DFT results

compound	symmetry	system	method	remark	result	experimental value
orthorhombic AlInGa4N6	Cmm2	-	rVV10	-	electron effective mass 0.12 m_e	-
rhombohedral NaZn4As3	R-3m	-	PBEsol	-	density of states within about 0.4 eV of the Fermi level 0.081 states/eV per atom	-
rock-salt InAs	Fm-3m	(001) surface, 11.3 Å film	PW91	-	density of states within about 0.2 eV of the Fermi level 0.545 states/eV per atom	-
TaNb2V3N6	P-6m2	C substituting for N (next to 3 Nb and 3 Ta), 5.56% C	PBE	-	lattice constant a 2.872 Å; lattice constant c 16.60 Å; mean distance from the doped site to its 6 nearest neighbours 2.207 Å; change in volume per atom 0.279 %	-
hexagonal MoSiC2	P63mc	-	PBE	-	elastic constant C33 430.4 GPa; elastic constant C44 77.25 GPa	-
α-ThSi2-type LaSi2	I41/amd	(100) surface, 6.4 Å film	PBE	-	density of states within about 0.2 eV of the Fermi level 0.621 states/eV per atom	-
CsBaI3	Pnma	(100) surface, 9.1 Å film	r2SCAN	-	mean distance to the nearest neighbour 3.504 Å; distance between the film's outermost nuclei 7.964 Å; shortest distance between two atoms 3.312 Å	-
K2MnS2	Ibam	As substituting for S, 25% As	PBE	not the ground state	computed widest gap near the Fermi level 0.349 eV; computed gap between filled and empty levels 0.000 eV	-
monoclinic Ca4PAsI2 (010)	C2/m	6.5 Å thick	HSE06@PBE	-	computed band gap 1.36 eV	-
trigonal AgCu2 (10-10)	P-3m1	7.0 Å thick	r2SCAN	-	work function 4.46 eV	-
MgZnO2	R-3m	(11-20) surface, 8.9 Å film	HSE06@PBE	-	computed band gap 2.95 eV	Mg0.5Zn0.5O (alloy): band gap 4.5 eV (film)
trigonal Ti2HfCN2	P-3m1	-	r2SCAN	-	computed band gap 0.00 eV	-
HfPdAl	F-43m	(110) surface, 4.3 Å film	PBEsol	-	density of states within about 0.2 eV of the Fermi level 1.222 states/eV per atom	-
trigonal In3Ga2AlAs3N3	P3m1	-	PET-MAD-S 1.6 (machine-learned potential)	-	elastic constant C44 34.11 GPa; highest zone-centre vibration of the computed cell 704.5 cm⁻¹; energy of mixing from In3Ga2AlAs6 and In3Ga2AlN6 in the P3m1 structure 253.9 meV/atom	-
orthorhombic LaSbO4 (010)	Pbcn	19.4 Å thick	HSE06@PBE	-	electron affinity 2.07 eV	-
LiGe2N3	Cmc21	O substituting for N (4-fold site), 1 in 18	SCAN	-	computed widest gap near the Fermi level 2.966 eV; computed gap between filled and empty levels 0.000 eV	undoped LiGe2N3 (Cmc21): band gap 3.9 eV (powder, diffuse reflectance)
tetragonal TiGeSb (100)	P4/nmm	9.2 Å thick	PBEsol	-	surface energy 1.48 J/m2	-
monoclinic SrSnS2	P21/c	-	PBEsol	-	formation energy -1.36 eV/atom	-
Cu2HgZn	Pmmm	(110) surface, 4.3 Å film	PW91	-	density of states within about 0.2 eV of the Fermi level 0.419 states/eV per atom	-
cubic ordered Al0.75In0.25	Pm-3m	-	TPSS	-	density of states within about 0.4 eV of the Fermi level 0.443 states/eV per atom; energy of mixing from Al and In in the Fm-3m structure 157.8 meV/atom	-
3R-MoS2	-	ultrathin sheet, 1 layer thick	LDA	-	electron affinity 4.38 eV	MoS2 (P63/mmc): electron affinity 4 eV
monoclinic SnPtS2Se2	P2/m	ultrathin sheet, 1 layer thick	LDA	-	ionization potential 5.57 eV	-
cubic CuS2 (001)	Pa-3	5.8 Å thick	r²SCAN+D4	-	density of states within about 0.2 eV of the Fermi level 0.822 states/eV per atom	-
Mo4S3Se4Te	Cm	neutral Se vacancy (site 4 of 4), 24-atom cell	PBE+D3(BJ)	-	mean outward shift of the defect site's first shell of neighbours -0.038 Å; largest shift of a host atom 0.048 Å	-
wurtzite CdS	P63mc	(10-10) surface, 10.7 Å film	PBEsol	-	mean distance to the nearest neighbour 2.471 Å; distance between the film's outermost nuclei 8.782 Å; shortest distance between two atoms 2.406 Å	-
ZrNiSi2	Pmn21	(100) surface, 5.8 Å film	SevenNet-l3i5 (machine-learned potential)	-	surface energy 1.32 J/m2	-
Si3N4	-	(0001) film, about 7 Å thick, with As for the outermost N	PBE	-	mean distance to the nearest neighbour 1.800 Å; height between the outermost atoms 8.341 Å; distance from a replaced site to the nearest atom of the rest of the film 2.852 Å	-
monoclinic InGa2Al3As6	Pm	neutral As vacancy defect (site 3 of 6), vs. pure elements, 24 atoms/cell	LDA	doubtful: it includes the strain energy of another functional's geometry	formation energy 3.01 eV	-
orthorhombic ordered W0.75Mo0.25S2	Pmm2	neutral interstitial Li, vs. pure elements, 24 atoms/cell	rev-vdW-DF2	doubtful: it includes the strain energy of another functional's geometry	formation energy -0.14 eV	-
monoclinic InAl5As6	Cm	Zn incorporated on the Al sublattice (site 1 of 5), 20% Zn-doped	PW91	-	computed widest gap near the Fermi level 1.166 eV; computed gap between filled and empty levels 0.000 eV	-
A15 Mo3Al	Pm-3n	-	PBEsol	-	Poisson's ratio (Hill average) 0.270; longitudinal speed of sound in a polycrystal 6.876 km/s; transverse speed of sound in a polycrystal 3.857 km/s; elastic Debye temperature 519.3 K	-
tetragonal K2PtCl4	P4/mmm	neutral K vacancy defect, vs. pure elements, 28 atoms/cell	PBEsol	-	formation energy 4.13 eV	-